Relaxed structures from a DFT study of B on S's site in PbS (Fm-3m)

They can include metastable forms and reference structures, such as a clean host or a free molecule. Learned potentials proposed many of the starting structures, and made any amorphous part.

A periodic cell (BPb64S63, charge +3), relaxed in r2SCAN+rVV10:
128
Lattice="-11.8838 0 11.8838 0 11.8838 11.8838 -11.8838 11.8838 0" pbc="T T T"
S -2.781 2.972 2.94
S -5.795 5.884 2.909
S -8.968 9.19 2.917
S -11.918 11.866 2.94
Pb -11.939 14.696 2.93
Pb -5.944 2.988 2.97
Pb -8.919 6.001 2.963
Pb -8.915 2.987 5.94
S -5.974 2.994 5.911
Pb -2.974 2.986 5.945
S -3.048 5.941 5.92
S -11.868 8.898 5.903
S -8.938 11.825 5.934
S -14.876 11.897 5.912
Pb -11.903 11.863 5.948
Pb -5.944 11.877 5.94
S -11.913 14.834 5.922
Pb -5.933 5.964 5.952
Pb -8.918 8.95 5.957
S -5.931 8.942 5.954
Pb -14.855 8.956 5.955
Pb -17.811 11.9 5.957
Pb -8.942 14.863 5.992
Pb -11.893 17.82 5.973
S -8.976 5.885 6.089
S -11.906 5.943 8.822
S -5.966 5.942 8.838
S -8.937 8.905 8.839
S -8.927 14.824 8.764
S -11.908 17.831 8.838
Pb -5.939 2.986 8.91
Pb -8.962 5.977 8.851
Pb -3.01 5.958 8.874
S -14.866 8.913 8.902
Pb -11.903 8.94 8.867
Pb -5.962 8.911 8.902
S -2.995 8.915 8.889
Pb -17.813 8.956 8.913
S -17.857 11.898 8.893
Pb -14.878 11.89 8.891
S -11.914 11.889 8.887
Pb -8.926 11.865 8.88
S -5.966 11.889 8.891
Pb -3.001 11.868 8.884
Pb -5.941 14.834 8.895
S -14.879 14.853 8.889
Pb -11.929 14.85 8.879
Pb -8.922 17.86 8.984
S -8.944 2.971 9.102
Pb -12.085 5.952 11.683
S -11.926 2.952 11.842
S -11.927 8.915 11.841
Pb -3.014 8.917 11.847
Pb -0.064 11.848 11.821
Pb -11.929 11.904 11.84
Pb -20.838 14.697 11.828
Pb -14.888 14.85 11.84
Pb -2.998 14.826 11.828
Pb -11.917 17.835 11.85
S -11.919 20.781 11.85
S -14.945 5.943 11.863
S -17.865 8.897 11.9
Pb -14.901 8.94 11.866
S -5.983 8.907 11.92
Pb -8.972 9.02 11.878
S -20.829 11.867 11.851
Pb -17.82 11.863 11.865
S -14.882 11.889 11.854
S -8.944 11.906 11.858
Pb -5.958 11.88 11.856
S -3.004 11.885 11.859
S -17.846 14.832 11.854
S -11.887 14.86 11.88
Pb -8.933 14.873 11.865
S -5.996 14.853 11.899
Pb -17.793 17.82 11.876
S -14.929 17.831 11.862
Pb -5.965 17.828 11.874
S -8.966 17.817 12.007
S -9.152 5.925 12.315
B -9.759 5.836 14.01
S -11.454 5.924 14.615
S -9.05 9.201 14.72
S -17.57 17.653 14.69
Pb -14.917 5.976 14.807
S -14.929 8.905 14.83
Pb -11.891 9.019 14.796
S -17.835 11.824 14.831
Pb -14.888 11.866 14.841
S -11.911 11.905 14.824
S -5.96 11.866 14.834
Pb -2.99 11.865 14.84
Pb -8.934 11.968 14.835
S -15.004 14.823 14.84
Pb -17.776 14.862 14.826
Pb -11.904 14.873 14.835
S -11.759 17.814 14.801
Pb -14.784 17.861 14.846
S -14.898 20.794 14.839
Pb -11.898 20.814 14.83
Pb -17.812 8.95 14.851
Pb -5.883 9.026 14.857
Pb -20.789 11.896 14.863
S -8.895 15.044 14.873
Pb -20.054 18.503 15.597
Pb -14.867 8.911 17.806
S -11.849 8.908 17.786
S -14.878 11.888 17.803
Pb -11.913 11.88 17.81
S -8.936 11.867 17.808
Pb -14.873 14.833 17.826
S -17.819 14.888 17.834
S -11.869 14.854 17.772
S -14.902 17.835 17.819
Pb -11.893 17.828 17.803
Pb -8.912 9.027 17.885
Pb -17.722 17.841 17.93
S -17.783 20.853 17.869
S -20.963 17.655 18.08
S -17.834 17.836 20.749
Pb -11.921 8.917 20.754
S -11.91 11.886 20.764
Pb -8.929 11.865 20.778
Pb -11.94 14.826 20.77
S -14.876 14.856 20.775
Pb -14.893 17.84 20.759
S -20.813 20.794 20.754
Pb -20.822 20.815 23.755

A periodic cell (BPb27S26, charge +3), relaxed in r2SCAN+rVV10:
54
Lattice="8.9129 0 -8.9129 0 8.9129 -8.9129 8.9129 8.9129 0" pbc="T T T"
Pb 14.877 17.746 -14.852
Pb 8.891 5.964 -14.839
S 9.031 8.897 -14.824
Pb 9.025 11.913 -14.82
Pb 11.812 14.495 -14.79
S 14.927 14.826 -14.813
Pb 8.912 8.911 -11.968
Pb 6.033 11.834 -11.966
Pb 11.898 17.676 -11.991
Pb 11.937 11.776 -11.873
Pb 14.846 14.822 -11.942
S 8.977 5.955 -11.838
S 6.012 8.892 -11.795
S 11.95 8.858 -11.803
S 9.034 11.903 -11.799
S 14.963 11.868 -11.799
S 11.935 14.769 -11.792
Pb 3.38 11.375 -9.113
S 12.002 11.694 -9.051
Pb 8.638 6.248 -9.04
Pb 8.922 11.903 -8.967
Pb 11.88 14.752 -8.954
Pb 5.989 8.803 -8.909
Pb 11.854 8.856 -8.934
Pb 17.774 8.888 -8.921
S 9.008 9.131 -8.862
Pb 14.807 11.805 -8.924
Pb 5.994 14.865 -8.913
S 8.813 15.034 -8.864
S 9.175 3.434 -8.767
S 5.836 5.878 -8.845
S 3.055 8.7 -8.829
S 14.909 8.893 -8.844
S 6.04 11.853 -8.832
S 11.586 5.611 -8.748
B 10.752 4.104 -8.176
S 6.021 2.954 -5.898
Pb 5.966 5.91 -5.889
S 9.014 5.948 -5.895
Pb 2.98 8.827 -5.889
S 6.045 8.891 -5.886
Pb 8.921 8.867 -5.907
S 11.986 8.88 -5.918
Pb 11.941 11.68 -5.909
S 8.859 11.867 -5.858
S 3.064 6.11 -5.823
Pb 6.044 11.833 -5.842
S 3.091 2.897 -2.986
Pb 2.98 5.89 -3.017
Pb 8.891 5.966 -2.999
Pb 5.967 8.86 -2.984
Pb 8.94 11.868 -3.014
S 6.01 5.911 -2.903
S 8.998 8.924 -2.91

A periodic cell (BPb64S63, charge +3), relaxed in r2SCAN+rVV10:
128
Lattice="-11.8838 0 11.8838 0 11.8838 11.8838 -11.8838 11.8838 0" pbc="T T T"
S -2.856 2.991 2.938
S -11.855 11.907 2.936
Pb -5.9 2.95 2.963
S -5.973 5.909 2.956
Pb -3.02 5.952 2.975
Pb -5.928 8.9 2.979
S -8.92 9.057 2.955
Pb -8.916 11.804 2.984
S -5.924 2.956 5.914
Pb -2.956 2.971 5.911
Pb -5.953 5.941 5.929
S -2.996 5.94 5.925
Pb -0.042 5.97 5.939
S -11.89 8.934 5.922
S -5.946 8.901 5.926
Pb -2.986 8.918 5.932
S -14.852 11.889 5.918
Pb -11.894 11.886 5.917
S -8.912 11.857 5.942
Pb -5.929 11.855 5.933
S -8.938 5.911 5.978
Pb -8.922 8.907 5.956
Pb -8.91 14.842 5.989
S -11.861 14.877 5.973
S -8.904 14.844 8.737
Pb -5.869 2.959 8.809
Pb -8.962 5.904 8.844
Pb -11.906 8.963 8.844
S -8.891 2.95 8.949
S -5.973 5.917 8.896
S -11.93 5.974 8.883
Pb -3.003 5.962 8.876
S -14.873 8.921 8.895
S -8.933 8.895 8.894
Pb -5.959 8.894 8.891
S -2.988 8.919 8.895
Pb -8.912 11.841 8.866
S -17.827 11.868 8.898
Pb -14.861 11.87 8.858
S -11.883 11.914 8.886
S -5.942 11.87 8.897
S -14.831 14.86 8.894
Pb -11.9 14.869 8.861
S -11.914 17.846 8.925
Pb -20.341 14.403 11.693
Pb -12.202 6.225 11.755
Pb -14.784 14.845 11.836
Pb -8.919 20.714 11.835
S -15.022 5.946 11.866
S -17.834 8.889 11.866
S -5.953 8.893 11.872
Pb -3.01 8.938 11.856
Pb -14.92 8.958 11.855
S -11.892 9.041 11.868
Pb -8.947 9.011 11.872
S -20.791 11.752 11.869
Pb -17.718 11.753 11.863
S -8.917 11.818 11.881
Pb -5.923 11.845 11.863
S -14.847 11.889 11.863
Pb -11.898 11.922 11.857
S -2.973 11.896 11.868
S -17.671 14.828 11.865
S -5.861 14.84 11.882
S -11.813 14.93 11.922
Pb -8.943 14.867 11.889
Pb -3.066 14.879 11.868
Pb -17.776 17.816 11.87
S -14.974 17.822 11.87
Pb -11.918 17.842 11.865
S -9.007 17.761 11.917
Pb -6.006 17.818 11.857
S -11.887 20.899 11.868
Pb -11.9 23.704 11.868
S -11.562 3.317 11.997
S -9.294 5.669 11.973
B -10.043 4.13 12.641
S -8.941 8.824 14.815
S -14.871 8.922 14.831
S -17.789 11.854 14.832
S -11.854 11.933 14.837
S -5.929 11.875 14.832
Pb -2.965 11.88 14.832
S -14.989 14.856 14.835
S -8.928 14.88 14.8
S -17.827 17.785 14.821
Pb -14.892 17.85 14.849
S -11.882 17.835 14.84
Pb -17.841 20.756 14.832
S -14.87 20.805 14.832
Pb -11.921 20.821 14.848
S -11.935 5.99 14.858
Pb -11.904 8.934 14.857
Pb -8.911 11.81 14.851
Pb -14.852 11.862 14.862
Pb -17.734 14.844 14.871
Pb -23.693 14.927 14.894
Pb -11.879 14.866 14.866
Pb -20.922 17.68 14.861
Pb -8.94 17.804 14.861
S -11.885 8.93 17.807
Pb -8.927 8.868 17.788
S -14.854 11.885 17.812
Pb -11.898 11.879 17.812
S -8.91 11.866 17.809
S -17.793 14.841 17.819
Pb -8.893 14.814 17.806
Pb -14.859 14.851 17.839
Pb -17.845 17.816 17.798
S -14.885 17.827 17.806
Pb -11.92 17.853 17.79
S -17.837 20.779 17.8
Pb -14.873 20.801 17.803
Pb -17.81 23.732 17.795
S -11.846 14.873 17.858
S -20.83 17.796 17.856
Pb -8.922 11.795 20.699
Pb -17.799 14.832 20.75
Pb -11.858 14.887 20.736
Pb -20.831 17.827 20.749
Pb -14.927 17.832 20.728
Pb -17.833 20.779 20.742
Pb -11.92 8.927 20.758
Pb -14.858 11.884 20.774
S -11.879 11.91 20.779
S -14.844 14.864 20.775
S -17.864 17.806 20.769
S -20.815 20.772 20.774

A periodic cell (BPb27S26, charge +3), relaxed in HSE06:
54
Lattice="8.9129 0 -8.9129 0 8.9129 -8.9129 8.9129 8.9129 0" pbc="T T T"
S 8.816 8.864 -14.868
S 14.623 15.059 -14.926
Pb 8.971 5.978 -14.802
Pb 11.664 8.773 -14.843
Pb 5.965 8.909 -14.8
Pb 8.978 11.96 -14.774
Pb 15.467 12.546 -14.165
S 5.855 8.915 -11.97
S 8.881 5.999 -11.868
S 11.79 8.863 -11.939
Pb 5.994 11.877 -11.901
S 8.776 11.913 -11.922
S 11.851 14.863 -11.915
Pb 8.87 2.993 -11.821
Pb 11.838 5.962 -11.813
Pb 8.893 8.884 -11.832
Pb 14.805 8.868 -11.788
Pb 11.844 11.843 -11.816
Pb 8.865 14.877 -11.812
Pb 11.786 17.748 -11.831
Pb 5.904 5.986 -11.728
S 14.59 11.845 -11.648
Pb 11.6 2.916 -9.073
Pb 5.897 8.701 -9.054
S 11.738 11.822 -9.053
S 8.758 2.941 -8.971
S 14.721 8.739 -9.004
Pb 11.81 8.822 -8.954
S 2.818 8.853 -8.95
S 5.804 5.785 -8.903
Pb 8.886 5.946 -8.904
S 11.751 5.888 -8.944
Pb 14.799 5.931 -8.88
S 8.773 8.867 -8.934
Pb 8.92 11.831 -8.905
S 8.78 14.825 -8.897
Pb 11.785 14.833 -8.932
Pb 14.792 11.846 -8.844
S 5.772 11.598 -8.552
B 5.704 11.035 -6.85
S 5.791 9.374 -6.195
S 9.26 11.813 -6.089
S 2.862 6.049 -5.978
S 11.748 8.768 -5.982
Pb 2.979 2.897 -5.859
Pb 6.022 5.892 -5.873
S 8.815 5.949 -5.937
Pb 11.851 6.001 -5.896
Pb 8.938 8.906 -5.943
S 6.26 3.106 -5.81
S 5.905 5.934 -3.009
S 8.812 8.949 -2.993
S 2.819 2.947 -2.931
Pb 8.836 8.839 -0.027

A periodic cell (BPb27S26, charge +2, net moment 1 μB), relaxed in HSE06 with forces of up to 0.10 eV/Å left:
54
Lattice="8.9129 0 -8.9129 0 8.9129 -8.9129 8.9129 8.9129 0" pbc="T T T"
B 12.681 14.73 -15.659
S 14.375 14.685 -15.063
Pb 8.917 5.967 -14.774
S 8.938 8.811 -14.824
Pb 11.791 8.998 -14.778
S 8.964 5.937 -11.945
Pb 11.796 5.965 -11.891
S 11.836 8.813 -11.936
S 5.879 8.855 -11.877
Pb 8.884 8.88 -11.865
Pb 5.963 11.787 -11.862
S 14.876 11.815 -11.881
Pb 17.785 11.825 -11.855
S 8.913 11.882 -11.898
Pb 14.857 8.878 -11.843
Pb 11.898 11.801 -11.836
Pb 8.825 14.839 -11.806
Pb 14.839 14.787 -11.826
Pb 2.949 8.92 -11.745
S 12.024 14.609 -11.608
S 6.03 5.863 -9.004
Pb 5.979 8.838 -8.958
S 11.866 11.747 -9.013
Pb 14.878 11.787 -8.95
Pb 6.071 14.77 -9.049
S 8.969 14.778 -8.976
S 8.897 2.894 -8.946
Pb 8.848 5.871 -8.902
S 2.946 8.783 -8.935
S 8.892 8.849 -8.867
S 14.84 8.834 -8.911
Pb 11.891 8.916 -8.898
Pb 2.973 11.667 -8.89
S 5.935 11.792 -8.92
Pb 8.883 11.785 -8.945
Pb 11.847 14.786 -8.868
S 12.092 5.766 -8.443
S 8.633 5.699 -6.086
S 12.019 9.201 -6.111
Pb 8.847 2.885 -5.967
Pb 14.823 8.921 -5.957
Pb 5.903 11.675 -5.956
S 8.771 11.764 -5.958
S 6.018 2.842 -5.937
Pb 2.937 2.976 -5.913
Pb 5.889 5.881 -5.913
S 5.946 8.789 -5.934
Pb 8.764 8.925 -5.928
S 2.782 6.168 -5.755
Pb 11.127 6.66 -5.188
S 5.994 5.874 -3.03
S 2.974 2.852 -2.851
S 8.827 8.941 -2.905
Pb 8.86 8.874 -0.015

A periodic cell (BPb27S26, charge +1), relaxed in HSE06:
54
Lattice="8.9129 0 -8.9129 0 8.9129 -8.9129 8.9129 8.9129 0" pbc="T T T"
Pb 11.929 11.697 -17.55
B 12.665 14.66 -15.637
S 14.372 14.665 -15.062
Pb 14.584 11.706 -14.911
Pb 8.869 11.794 -14.883
Pb 8.947 5.938 -14.764
S 8.968 8.831 -14.832
Pb 11.84 9.049 -14.835
S 11.856 8.834 -11.972
S 8.962 5.948 -11.94
Pb 11.787 5.934 -11.917
S 5.888 8.863 -11.877
Pb 8.92 8.899 -11.907
Pb 14.843 8.898 -11.863
Pb 5.926 11.789 -11.887
Pb 11.896 11.798 -11.866
S 14.886 11.817 -11.852
S 8.937 11.889 -11.921
Pb 8.835 14.827 -11.813
Pb 14.827 14.77 -11.823
Pb 2.949 8.974 -11.739
S 12.035 14.631 -11.59
S 6.031 5.863 -9.004
Pb 5.97 8.843 -8.956
S 11.83 11.729 -9.042
Pb 14.881 11.791 -8.954
Pb 6.069 14.78 -9.046
S 8.968 14.785 -8.984
S 8.866 2.897 -8.949
Pb 8.847 5.855 -8.889
S 2.958 8.772 -8.916
S 14.847 8.821 -8.918
S 8.891 8.856 -8.867
Pb 11.886 8.921 -8.898
Pb 17.789 8.897 -8.92
S 5.878 11.787 -8.864
Pb 8.907 11.788 -8.917
Pb 11.849 14.786 -8.854
S 12.093 5.739 -8.432
S 8.619 5.723 -6.094
S 12.024 9.128 -6.121
Pb 14.813 8.93 -5.961
S 8.9 11.787 -5.982
S 6.038 2.833 -5.902
Pb 5.876 5.874 -5.912
S 5.928 8.785 -5.942
Pb 8.759 8.974 -5.939
Pb 11.808 11.888 -5.883
S 2.769 6.042 -5.736
Pb 11.13 6.64 -5.185
S 3.002 2.878 -2.995
S 6.004 5.881 -3.029
Pb 8.891 11.832 -2.956
S 8.836 8.951 -2.905

A periodic cell (BPb27S26, net moment 1 μB), relaxed in HSE06:
54
Lattice="8.9129 0 -8.9129 0 8.9129 -8.9129 8.9129 8.9129 0" pbc="T T T"
S 15.161 15.166 -15.239
S 8.872 8.966 -14.906
Pb 11.868 8.922 -14.82
Pb 11.7 13.996 -14.817
B 14.002 14.213 -14.354
S 8.873 5.878 -11.961
S 5.86 8.834 -11.975
Pb 11.837 5.905 -11.868
Pb 8.881 8.844 -11.886
S 11.814 8.877 -11.893
Pb 5.926 11.833 -11.86
S 8.901 11.829 -11.937
Pb 14.711 14.662 -11.909
Pb 11.871 17.714 -11.892
S 14.852 11.748 -11.789
Pb 11.854 11.793 -11.811
S 11.797 14.797 -11.784
S 8.819 2.936 -8.971
S 8.823 8.883 -8.958
S 14.76 8.885 -8.976
S 11.792 11.781 -8.97
S 8.829 14.817 -8.995
Pb 11.805 2.897 -8.914
S 5.836 5.888 -8.922
Pb 8.836 5.91 -8.913
S 2.882 8.825 -8.936
Pb 5.891 8.865 -8.919
Pb 14.819 11.839 -8.932
Pb 8.852 11.858 -8.93
Pb 11.82 14.814 -8.947
Pb 8.866 17.746 -8.897
Pb 11.864 8.805 -8.807
S 5.846 11.85 -8.845
S 11.802 5.81 -8.716
Pb 8.916 2.981 -5.978
Pb 5.948 5.974 -5.992
S 8.778 5.999 -6.009
S 5.845 9.009 -5.996
S 11.847 9.046 -5.956
S 8.952 11.927 -6.008
Pb 5.912 0.194 -5.895
S 5.94 3.057 -5.879
Pb 0.188 5.947 -5.918
Pb 8.965 8.855 -5.937
Pb 6.068 11.804 -5.875
Pb 11.857 11.809 -5.918
S 2.989 6.137 -5.825
S 5.897 5.871 -3.063
Pb 8.872 5.894 -2.98
S 8.861 8.873 -3.026
S 2.966 2.925 -2.931
Pb 5.922 8.846 -2.931
Pb 8.906 11.831 -2.946
Pb 5.82 5.868 -0.193

A periodic cell (BPb27S26, charge -1, net moment 2 μB), relaxed in HSE06:
54
Lattice="8.9129 0 -8.9129 0 8.9129 -8.9129 8.9129 8.9129 0" pbc="T T T"
Pb 11.937 11.881 -17.554
S 8.946 8.894 -14.858
Pb 11.885 9.208 -14.858
B 11.886 11.884 -14.856
Pb 14.577 11.886 -14.912
Pb 11.883 14.557 -14.859
Pb 9.192 11.881 -14.802
S 14.832 14.875 -14.85
Pb 11.833 11.886 -12.161
Pb 8.909 2.971 -11.881
S 8.923 5.951 -11.89
S 5.952 8.909 -11.879
Pb 8.928 8.901 -11.902
S 11.893 8.905 -11.911
Pb 14.842 8.941 -11.899
S 8.965 11.885 -11.93
Pb 14.843 14.829 -11.898
S 11.893 14.874 -11.911
S 14.908 11.888 -11.836
S 8.868 2.969 -8.96
Pb 8.924 0.025 -8.905
Pb 8.926 5.913 -8.904
S 5.939 5.951 -8.906
S 11.884 5.951 -8.882
Pb 14.839 5.953 -8.903
S 2.971 8.895 -8.883
Pb 5.928 8.901 -8.902
S 8.914 8.904 -8.915
Pb 11.878 8.932 -8.884
S 14.853 8.905 -8.904
S 5.898 11.885 -8.865
Pb 8.951 11.881 -8.877
S 11.844 11.879 -8.878
Pb 14.861 11.884 -8.921
Pb 11.877 14.833 -8.886
S 8.913 14.861 -8.916
Pb 8.944 8.933 -5.951
S 8.951 11.879 -5.984
Pb 8.941 14.833 -5.952
Pb 2.973 2.971 -5.944
S 5.91 2.977 -5.9
Pb 5.909 5.921 -5.94
S 2.977 5.976 -5.941
S 8.949 5.952 -5.945
S 5.916 8.905 -5.937
S 11.888 8.883 -5.941
Pb 14.825 8.934 -5.939
S 3.018 2.977 -3.007
Pb 5.906 2.973 -3.012
Pb 2.976 5.921 -3.008
S 5.951 5.954 -2.966
Pb 8.928 5.953 -2.989
S 8.925 8.906 -2.975
Pb 11.89 8.934 -3.006

A periodic cell (BPb27S26, charge -2, net moment 1 μB), relaxed in HSE06:
54
Lattice="8.9129 0 -8.9129 0 8.9129 -8.9129 8.9129 8.9129 0" pbc="T T T"
Pb 8.936 8.92 -17.804
Pb 14.839 14.846 -17.803
Pb 11.924 11.898 -17.501
Pb 14.518 11.845 -14.903
B 11.887 11.877 -14.855
Pb 11.862 14.53 -14.881
S 14.896 14.895 -14.862
S 8.893 8.872 -14.835
Pb 11.902 9.213 -14.841
Pb 9.248 11.901 -14.817
Pb 11.846 11.846 -12.218
S 8.911 5.946 -11.868
S 5.946 8.904 -11.887
Pb 8.923 8.902 -11.926
S 11.886 8.939 -11.886
Pb 14.836 8.927 -11.903
S 8.95 11.885 -11.912
S 14.9 11.876 -11.85
Pb 8.94 14.845 -11.902
Pb 14.827 14.831 -11.916
S 11.881 14.894 -11.851
S 8.885 2.972 -8.945
S 5.963 5.944 -8.921
Pb 8.922 5.909 -8.908
S 11.898 5.911 -8.899
S 2.994 8.87 -8.935
Pb 5.905 8.899 -8.909
S 8.928 8.905 -8.902
Pb 11.872 8.928 -8.874
S 14.879 8.905 -8.924
S 5.918 11.879 -8.883
Pb 8.953 11.864 -8.877
S 11.861 11.854 -8.889
Pb 14.847 11.875 -8.912
Pb 11.888 14.828 -8.894
S 8.929 14.856 -8.904
Pb 8.959 8.928 -5.959
Pb 14.827 8.921 -5.956
S 11.879 8.952 -5.953
S 8.939 11.854 -5.968
S 5.929 3.001 -5.911
S 2.998 5.9 -5.922
Pb 5.89 5.91 -5.943
S 8.936 5.909 -5.933
S 5.942 8.944 -5.944
Pb 11.887 11.874 -5.944
Pb 8.935 14.829 -5.943
S 3.006 3 -2.99
Pb 5.901 2.971 -3.014
Pb 2.975 5.912 -3.026
S 5.945 5.944 -2.975
S 8.906 8.906 -2.952
Pb 11.876 8.923 -3.005
Pb 8.92 11.873 -2.981

A periodic cell (BPb27S26, charge -3), relaxed in HSE06:
54
Lattice="8.9129 0 -8.9129 0 8.9129 -8.9129 8.9129 8.9129 0" pbc="T T T"
Pb 8.945 8.936 -17.798
Pb 14.833 14.825 -17.812
Pb 11.897 11.886 -17.47
Pb 11.886 9.274 -14.856
B 11.887 11.884 -14.855
Pb 14.495 11.882 -14.869
Pb 11.883 14.493 -14.859
S 14.881 14.876 -14.881
S 8.897 8.893 -14.826
Pb 9.274 11.886 -14.845
Pb 11.873 11.881 -12.244
S 5.929 8.894 -11.901
Pb 8.932 8.94 -11.907
S 11.866 8.889 -11.86
Pb 14.823 8.928 -11.918
S 14.861 11.88 -11.882
Pb 8.93 14.825 -11.909
Pb 14.821 14.832 -11.92
S 11.861 14.877 -11.863
S 8.881 5.961 -11.849
S 8.876 11.889 -11.843
S 5.988 11.885 -8.954
S 8.915 2.976 -8.915
Pb 2.977 5.907 -8.876
Pb 8.943 5.926 -8.887
S 5.98 5.957 -8.947
S 11.912 5.966 -8.934
S 3.003 8.893 -8.931
Pb 5.923 8.941 -8.896
S 8.939 8.903 -8.889
S 14.895 8.9 -8.944
Pb 11.893 8.951 -8.874
Pb 8.963 11.886 -8.867
S 11.901 11.886 -8.886
Pb 14.832 11.883 -8.893
S 8.936 14.874 -8.892
S 5.919 2.97 -5.955
Pb 5.897 5.901 -5.954
S 5.97 8.889 -5.965
Pb 14.814 8.948 -5.952
Pb 2.974 2.971 -5.944
Pb 0.041 5.905 -5.939
S 2.976 5.906 -5.941
S 8.895 5.967 -5.916
S 11.89 8.95 -5.94
Pb 8.958 8.952 -5.937
S 8.943 11.886 -5.929
S 2.962 2.971 -2.997
Pb 5.893 2.968 -3.022
Pb 2.962 5.902 -3.017
S 5.925 5.953 -2.991
Pb 11.877 8.947 -3.015
Pb 8.936 11.882 -2.997
S 8.885 8.905 -2.934

A periodic cell (BPb27S26, charge -1), relaxed in HSE06:
54
Lattice="8.9129 0 -8.9129 0 8.9129 -8.9129 8.9129 8.9129 0" pbc="T T T"
Pb 11.865 11.821 -17.75
S 15.139 15.117 -15.262
S 8.851 8.98 -14.937
Pb 11.881 8.966 -14.807
Pb 11.738 13.775 -14.807
B 13.946 14.144 -14.383
S 8.951 5.867 -12.03
S 5.861 8.905 -11.983
S 8.914 11.807 -11.983
Pb 14.646 14.579 -12.016
Pb 8.879 8.831 -11.886
S 11.806 8.918 -11.864
Pb 5.929 11.846 -11.889
Pb 11.882 17.719 -11.856
Pb 11.828 5.908 -11.825
Pb 11.834 11.775 -11.805
S 14.844 11.742 -11.728
S 11.826 14.851 -11.652
S 8.771 14.834 -9.056
S 8.831 2.942 -9.012
S 8.827 8.901 -8.989
S 14.76 8.878 -8.988
S 11.803 11.765 -9.004
S 5.812 5.884 -8.885
Pb 8.834 5.912 -8.907
S 2.889 8.823 -8.903
Pb 5.914 8.834 -8.925
Pb 8.866 11.868 -8.922
Pb 14.843 11.855 -8.929
Pb 11.872 14.822 -8.901
Pb 8.872 17.751 -8.908
Pb 11.87 8.794 -8.787
S 5.849 11.835 -8.833
S 11.758 5.796 -8.609
S 8.733 6.026 -6.099
S 9.014 11.953 -6.063
Pb 8.928 3.002 -5.973
Pb 5.931 5.965 -5.989
S 5.813 9.016 -6.013
Pb 5.931 0.168 -5.894
Pb 0.174 5.944 -5.937
Pb 8.947 8.873 -5.945
S 11.821 9.064 -5.938
Pb 6 11.834 -5.948
Pb 11.856 11.84 -5.898
S 5.965 3.044 -5.841
S 2.98 6.189 -5.717
S 5.967 5.91 -3.1
S 8.856 8.87 -3.052
Pb 8.87 5.896 -2.991
Pb 8.9 11.839 -2.952
S 2.968 2.962 -2.933
Pb 5.926 8.833 -2.935
Pb 5.804 5.874 -0.179

A periodic cell (BPb27S26, charge +3), relaxed in DD-RSH-CAM:
54
Lattice="8.9129 0 -8.9129 0 8.9129 -8.9129 8.9129 8.9129 0" pbc="T T T"
S 8.819 8.88 -14.869
S 14.659 15.044 -14.886
Pb 8.973 5.986 -14.814
Pb 11.668 8.803 -14.849
Pb 5.96 8.911 -14.797
Pb 8.98 11.953 -14.796
Pb 15.396 12.5 -14.193
S 5.862 8.933 -11.964
S 8.872 5.986 -11.88
S 11.802 8.868 -11.934
Pb 5.988 11.883 -11.911
S 8.792 11.906 -11.91
S 11.846 14.862 -11.911
Pb 8.883 2.986 -11.821
Pb 11.842 5.964 -11.816
Pb 8.901 8.893 -11.839
Pb 14.799 8.864 -11.777
Pb 11.842 11.852 -11.826
Pb 8.87 14.869 -11.82
Pb 11.788 17.753 -11.834
Pb 5.899 5.999 -11.729
S 14.623 11.877 -11.659
Pb 5.898 8.689 -9.066
S 8.757 2.935 -8.961
Pb 11.596 2.914 -9.028
S 14.72 8.737 -8.991
S 2.82 8.85 -8.951
Pb 11.798 8.822 -8.953
S 11.739 11.82 -9.045
S 5.805 5.778 -8.885
Pb 8.885 5.94 -8.906
S 11.76 5.892 -8.936
Pb 14.795 5.935 -8.881
S 8.787 8.862 -8.931
Pb 8.923 11.829 -8.906
S 8.784 14.823 -8.896
Pb 11.78 14.828 -8.933
Pb 14.786 11.846 -8.845
S 5.772 11.579 -8.58
B 5.628 10.992 -6.898
S 5.792 9.359 -6.203
S 9.235 11.851 -6.057
S 2.887 6.063 -5.981
S 11.757 8.765 -5.987
Pb 2.969 2.922 -5.851
Pb 6.016 5.897 -5.879
S 8.831 5.965 -5.939
Pb 11.847 5.982 -5.899
Pb 8.948 8.909 -5.945
S 6.248 3.106 -5.825
S 5.904 5.943 -2.997
S 8.815 8.94 -2.991
S 2.848 2.948 -2.898
Pb 8.836 8.835 -0.033

A periodic cell (BPb27S26, charge +2, net moment 1 μB), relaxed in DD-RSH-CAM:
54
Lattice="8.9129 0 -8.9129 0 8.9129 -8.9129 8.9129 8.9129 0" pbc="T T T"
B 12.692 14.714 -15.67
S 14.383 14.684 -15.065
Pb 8.936 5.973 -14.77
S 8.923 8.819 -14.828
Pb 11.784 8.964 -14.774
S 8.963 5.934 -11.944
Pb 11.792 5.97 -11.908
S 11.84 8.821 -11.924
S 5.88 8.858 -11.877
Pb 8.891 8.878 -11.872
Pb 5.966 11.788 -11.856
S 14.877 11.816 -11.883
Pb 17.785 11.831 -11.855
S 8.916 11.876 -11.901
Pb 14.85 8.879 -11.847
Pb 11.898 11.8 -11.826
Pb 8.819 14.826 -11.8
Pb 14.84 14.784 -11.82
Pb 2.953 8.923 -11.736
S 12.008 14.621 -11.618
Pb 6.074 14.77 -9.051
S 6.021 5.864 -8.996
Pb 5.975 8.841 -8.955
S 11.869 11.752 -9.007
Pb 14.886 11.785 -8.958
S 8.966 14.774 -8.964
S 8.899 2.895 -8.946
Pb 8.843 5.867 -8.903
S 2.949 8.778 -8.925
S 14.842 8.838 -8.913
S 8.892 8.851 -8.868
Pb 11.894 8.917 -8.899
Pb 2.971 11.663 -8.908
S 5.931 11.79 -8.917
Pb 8.877 11.784 -8.949
Pb 11.847 14.79 -8.871
S 12.095 5.763 -8.45
S 8.643 5.711 -6.069
S 12.009 9.203 -6.104
Pb 8.837 2.884 -5.967
Pb 14.823 8.922 -5.961
Pb 5.92 11.674 -5.954
S 8.773 11.774 -5.961
S 6.011 2.847 -5.939
Pb 5.893 5.885 -5.912
S 5.936 8.787 -5.936
Pb 8.756 8.928 -5.934
Pb 11.846 11.883 -5.907
S 2.79 6.165 -5.762
Pb 11.132 6.663 -5.192
S 5.982 5.871 -3.026
S 2.976 2.863 -2.853
S 8.834 8.932 -2.912
Pb 8.864 8.875 -0.009
